B2 ScRu (space group Pm-3m) (+1% biaxial strain in (001), no Poisson relaxation) was studied in GGA-PBEsol (remark: doubtful: the k-mesh, or the interpolation on it, may be too coarse), where its phonon contribution to the basal-plane electrical resistivity at room temperature equals 8.431 μΩ cm, its c-axis electron-phonon resistivity at room temperature equals 8.826 μΩ cm, its electron-phonon interaction constant lambda equals 0.442 and its electron mean free path at room temperature equals 8.729 nm. rock-salt ZrN (space group Fm-3m) ((001) plane strained biaxially by -2%) was studied in GGA-PBEsol (remark: without LO-TO splitting), where its highest Γ-point phonon frequency equals 558 cm-1. CdSe (space group Fm-3m) was studied in vdW-DF-C09, where its formation energy per atom equals -0.52 eV per atom. In the lab, CdSe (hexagonal, P63mc) shows a formation enthalpy of -144.8 kJ/mol (298 K). GaN (-3% [0001] uniaxial strain) was studied in LDA, where its mean atomic volume equals 11.0 Å^3/atom. As measured, unstrained GaN (P63mc) has a volume of 11.52 Å³/atom (diffraction). cubic perovskite CsMgF3 was studied in GGA-PBEsol, where its mean atomic volume equals 14.6 Å^3/atom. B1 MgS was studied in GGA-PBEsol, where its conduction-band effective mass equals 0.34 m_e. Within SCAN, ScCu2Ga (space group Fm-3m) (with the lattice vectors of ScNi2Ga) is found to have a density of electronic states g(E) within roughly 0.2 eV on either side of the Fermi level of 0.298 states/eV per atom and an average v_F of 6.517 10⁵ m/s. Hf2VN3 (space group P-3m1) was studied in PET-MAD-S 1.6 (machine-learned potential), where its elastic constant C44 equals 182.1 GPa, its Hill-averaged Poisson ratio equals 0.261, its polycrystalline longitudinal sound velocity equals 6.109 km/s, its transverse elastic wave velocity in the polycrystal equals 3.476 km/s and its elastic-constant Debye temperature T_D equals 522.5 K. Within GGA-PBEsol, marcasite-type RuAs2 (space group Pnnm) (+2% biaxial strain in the (001) plane) is found to have a lowest Γ-point phonon frequency excluding acoustic modes (imaginary reported as negative) of 124.9 cm-1, an average κ_L at room temperature of 25.09 W/(m·K) and an isotropic average of the lattice thermal conductivity tensor at room temperature in the absence of isotopic disorder of 26.55 W/(m·K). In the lab, unstrained RuAs2 (Pnnm) shows a thermal conductivity of 16 W/(m K) (polycrystal, 295 K, laser flash). MgZnSe2 (space group R-3m) (-3.6% uniaxial strain along [0001], other dimensions held) was studied in GGA-PBEsol, where its calculated minimum direct band gap equals 0.532 eV. Within r²SCAN, Ru2CuAl (space group I-4m2) is found to have a density of electronic states g(E) within roughly 0.2 eV on either side of the Fermi level of 0.894 states/eV per atom, an average v_F of 2.725 10⁵ m/s, a G_Hill of 67.82 GPa, a Young's modulus E in the Hill approximation of 184.9 GPa, an elastic constant C11 of 278.0 GPa and an elastic constant C12 of 176.3 GPa. KO3Br (space group R3m) was studied in MACE-MPA-0+D3(BJ) (machine-learned potential), where its formation energy per atom equals -0.95 eV per atom. Measurements on KO3Br (R3m) find a formation enthalpy of -360.2 kJ/mol (298 K). B2 YZn (space group Pm-3m) was studied in GGA-PBEsol, where its mean atomic volume equals 21.8 Å^3/atom. In experiments on it, the volume is 22.56 Å³/atom (diffraction). Within GGA-PBEsol, NiAl (space group P4/mmm) (with the lattice vectors of TiAl) is found to have a calculated electronic band gap of 0.00 eV. In the lab, unstrained NiAl (CsCl structure, Pm-3m) shows a band gap of 0 eV (metallic, no gap). Within PBE+D3, hexagonal close-packed Lu is found to have a density of electronic states g(E) within roughly 0.2 eV on either side of the Fermi level of 1.600 states/eV per atom and an average v_F of 3.274 10⁵ m/s. Within PET-MAD-S 1.6 (machine-learned potential), MoSiAs (space group P4/nmm) (remark: without LO-TO splitting) is found to have a highest Γ-point phonon frequency of 485 cm-1. rhombohedral perovskite LaGaO3 was studied in GGA-PBE (remark: doubtful), where its hole effective mass (harmonic mean over directions) equals 1.293 m_e. Within GGA-PBEsol, InSb is found to have a G_Hill of 20.52 GPa, a Young's modulus E in the Hill approximation of 53.07 GPa, an elastic constant C11 of 61.00 GPa, an elastic constant C12 of 33.66 GPa, an elastic constant C44 of 26.94 GPa and a Hill-averaged Poisson ratio of 0.293. In the lab, it shows a shear modulus of 23 GPa (isotropic average), a Young's modulus of 61.9 GPa (zincblende, isotropic polycrystal average), a C11 of 66.7 GPa (cubic, single crystal), a C12 of 37.35 GPa (zincblende, 298 K), a C44 of 31.07 GPa (single crystal, 200 K) and a Poisson's ratio of 0.298 (isotropic average of measured elastic constants). θ-TaN (space group P-6m2) was studied in rSCAN, where its density of electronic states g(E) within roughly 0.4 eV on either side of the Fermi level equals 0.041 states/eV per atom. InBN2 (space group P-4m2) was studied in MS2, where its conduction-band effective mass equals 0.17 m_e. GaAl2P3 (space group I-4m2) was studied in GFN1-xTB (tight binding), where its mean atomic volume equals 21.8 Å^3/atom. Within GGA-PBE, Ta2TiC3 (space group I4/mmm) is found to have a density of electronic states g(E) within roughly 0.2 eV on either side of the Fermi level of 0.320 states/eV per atom. HfNiGe (space group F-43m) was studied in r²SCAN, where its elastic constant C44 equals 96.30 GPa, its Hill-averaged Poisson ratio equals 0.255, its polycrystalline longitudinal sound velocity equals 5.212 km/s, its transverse elastic wave velocity in the polycrystal equals 2.989 km/s and its elastic-constant Debye temperature T_D equals 388.8 K. TaNb2 (space group I4/mmm) (with the lattice vectors of TaMo2) was studied in WC, where its density of electronic states g(E) within roughly 0.2 eV on either side of the Fermi level equals 1.202 states/eV per atom and its average v_F equals 5.381 10⁵ m/s. Within GGA-PBEsol, zinc-blende BeS (at 12 GPa) is found to have a calculated minimum direct band gap of 5.494 eV. AlBN2 (space group R3m) was studied in GGA-PBEsol, where its compression modulus equals 253 GPa. Within GGA-PBE, rock-salt SrS (at 4 GPa) is found to have a Hill-averaged Poisson ratio of 0.261, a polycrystalline longitudinal sound velocity of 5.463 km/s, a transverse elastic wave velocity in the polycrystal of 3.108 km/s and an elastic-constant Debye temperature T_D of 347.8 K. Within HSE06@PBE, GeSiC2 (space group P-4m2) (+2% biaxial strain in the (100) plane) is found to have a calculated electronic band gap of 2.19 eV. Within revPBE+D3(BJ), rock-salt CaSe (space group Fm-3m) (at 3 GPa) is found to have a conduction-band effective mass of 0.34 m_e. Within GW (G0W0 from LDA), β-Li3Sb (+5.4% [001]/[110] shear strain) is found to have a calculated electronic band gap of 1.15 eV. Measurements on unstrained Li3Sb (β, Fm-3m) find a band gap of 1.25 eV. In2GaP2As (space group I-4m2) was studied in PBE+D3(BJ), where its mean atomic volume equals 24.8 Å^3/atom. Within SCAN, BeZnS2 (space group P-4m2) is found to have an elastic-constant Debye temperature T_D of 493.5 K.